1. orthorhombic PbAl2ZrO6 (space group Amm2): CAM-B3LYP calculated min. direct gap 7.781 eV, median of the energy distribution of optical transitions 12.42 eV
2. Zr4Pt4SnGeSi2 (space group Pm), +2.4% uniaxial strain along [001]: TASK calculated min. direct gap 1.370 eV
3. CdZnPbO4 (space group P2/m): BLYP+D3 (remark: doubtful: the gap is so narrow that the bands may be crossed or inverted) calculated min. direct gap 0.092 eV
4. rhombohedral K3RbMgP2 (space group R3m): r2SCAN calculated min. direct gap 0.959 eV
5. tetragonal MgCd2Hg2Te5 (space group I-4m2), -2% uniaxial strain along [001]: r²SCANh calculated min. direct gap 1.032 eV
6. triclinic Pb4Cd2O4BrCl3 (space group P1), +1.5% biaxial strain in the (010) plane, other dimensions held: HSE06 calculated min. direct gap 3.440 eV, harmonic mean of the directional hole effective masses 1.472 mₑ
7. trigonal CaMgCu2As2 (space group P-3m1): HSE12s calculated min. direct gap 0.974 eV
8. monoclinic Ca4Al2Ge2AsP (space group Pm): r²SCANh calculated min. direct gap 0.659 eV, median of the energy distribution of optical transitions 3.814 eV
9. monoclinic Cd6S2SeTe3 (space group Cm): evGW0@r²SCAN calculated min. direct gap 1.288 eV
10. TiZr3SSe7 (space group P3m1): HSEsol calculated min. direct gap 0.826 eV
11. rhombohedral SrLu2HfO6 (space group R-3): LAK calculated min. direct gap 4.447 eV
12. monoclinic Cd5Zn2STe6 (space group Cm): r2SCAN calculated min. direct gap 1.161 eV
13. monoclinic AgNCO (space group P2_1/m), at 3 GPa: GLLB-SC calculated min. direct gap 4.880 eV
14. tetragonal distrontium stannate (space group P4_2/ncm), +1% uniaxial strain along [001]: PBEsol0 calculated min. direct gap 5.208 eV, median of the energy distribution of optical transitions 11.32 eV [expt.: unstrained Sr2SnO4 (Cmce): optical gap = 4.6 eV (roughly, at an unstated temperature, by optical absorption)]
15. SbOBr (space group P4/nmm): HSE03 calculated min. direct gap 2.901 eV, median of the energy distribution of optical transitions 6.000 eV
16. orthorhombic dipotassium trisulfide (space group Cmc2_1), +0.8% uniaxial strain along [100]: HSE12 calculated min. direct gap 2.834 eV
17. monoclinic Na4K2I5Cl (space group C2/m), on the lattice of Na4Ag2I5Cl: HSE06 calculated min. direct gap 4.727 eV, harmonic mean of the directional hole effective masses 0.811 mₑ
18. rhombohedral SnGeSeTe (space group R3m), -1% biaxial strain in the (10-10) plane: mBEEF calculated min. direct gap 0.427 eV
19. orthorhombic Cu2SnS2Te (space group Imm2): evGW@r²SCAN calculated min. direct gap 0.190 eV
20. rhombohedral BaLa2SnO6 (space group R-3): evGW0@r²SCAN calculated min. direct gap 5.974 eV
21. orthorhombic GaAl2PAs2 (space group Imm2), -2% biaxial strain in the (100) plane: PBE0@PBE calculated min. direct gap 3.037 eV
22. CTe2 (space group Cmce), at 0.5 GPa: HSE06+D3 calculated min. direct gap 1.225 eV
23. monoclinic ordered Hf0.8Zr0.2S2 (space group C2/m): GW (G₀W₀@PBEsol) calculated min. direct gap 1.838 eV
24. orthorhombic Bi2Se3 (space group Pnma), +2.25% shear strain between [010] and [001]: r²SCAN+D4 calculated min. direct gap 1.272 eV [expt.: unstrained Bi2Se3 (rhombohedral, R-3m): band gap = 0.3 eV (single crystal)]